Benchmark for Na3NpO4(OH)2 (Fdd2)

Volume
- calculated, r2SCAN: 12.65 Å³/atom
- expt.: 12.71 Å³/atom (100 K, diffraction)